Calculations on ordered In0.2Ga0.8As (No. 160) with PET-OMat-S (machine-learned potential) yield an arithmetic mean of the Voigt and Reuss shear moduli of 33.32 GPa, an E_Hill of 83.36 GPa, an elastic stiffness coefficient c11 of 104.3 GPa, an elastic stiffness coefficient c12 of 33.26 GPa, an elastic stiffness coefficient c13 of 27.68 GPa and an elastic stiffness coefficient c33 of 116.4 GPa.
Calculations on BaSnZnSb2 (Cmc21) (at 1 GPa) with r²SCAN (remark: without LO-TO splitting) yield a highest Γ-point phonon frequency of 155 cm^-1.
With N12, we obtain for SnHgS2 (R-3m) a formation energy per atom of -0.25 eV/atom.
With AM05, we obtain for Ca1 Mg1 O2 (No. 160) (at 4 GPa) (remark: without LO-TO splitting) a highest Γ-point phonon frequency of 568 cm^-1.
With r²SCAN, we obtain for Cu1 Ga1 Ta4 (No. 97) (remark: without LO-TO splitting) a highest Γ-point phonon frequency of 279 cm^-1.
Calculations on In1 Nb1 (No. 11) with PBEsol yield a cell volume per atom of 19.1 Å³ per atom.
Calculations on CdZn2Te3 (Cc) with r²SCAN yield an average high-frequency dielectric constant of 7.786 and a n_avg (long-wavelength limit, mean over directions) of 2.790.
With r2SCAN+D3(BJ)-ATM, we obtain for Ge2 Mg2 O8 Sn1 (No. 12) an average high-frequency dielectric constant of 3.374 and a n_avg (long-wavelength limit, mean over directions) of 1.837.
With PBEsol, we obtain for HfGeSe4 (I41/a) a cell volume per atom of 22.3 Å³ per atom.
Calculations on Cu1 In3 Pd4 (No. 123) (on the lattice of Pd4CuAl3) with PBEsol yield a DOS within ~0.2 eV of EF of 0.303 states/eV per atom.
Calculations on La2OSe2 (Ibam) with PBEsol yield an effective mass of electrons of 0.40 m_e.
Calculations on Bi3 Sb1 Se6 (No. 160) with PET-OMAD-S+D3(BJ) (machine-learned potential) yield an arithmetic mean of the Voigt and Reuss shear moduli of 23.95 GPa, an E_Hill of 61.63 GPa, an elastic stiffness coefficient c11 of 81.16 GPa, an elastic stiffness coefficient c12 of 26.96 GPa, an elastic stiffness coefficient c13 of 37.81 GPa and an elastic stiffness coefficient c33 of 66.26 GPa.
Calculations on As1 Cu2 Te1 (No. 187) with HSE06 yield a cell volume per atom of 18.2 Å³ per atom.
With LDA, we obtain for NaYO2 (P63/mmc) a cell volume per atom of 13.4 Å³ per atom. In experiments on NaYO2 (C2/c), the volume is 13.62 Å³/atom (diffraction).
Calculations on inverse perovskite Ti3InN (-2% biaxial strain in the (001) plane) with rVV10 (remark: doubtful) yield a total energy per atom referenced to zero strain of 0.508 meV atom⁻¹.
Calculations on ordered Al0.75Ga0.25O (No. 1) (+1.2% uniaxial strain along [001]) with r²SCAN yield a distance from Ga to its farthest first-shell neighbor of 1.945 Å and a mean strain normal to the load axis of -0.393 %.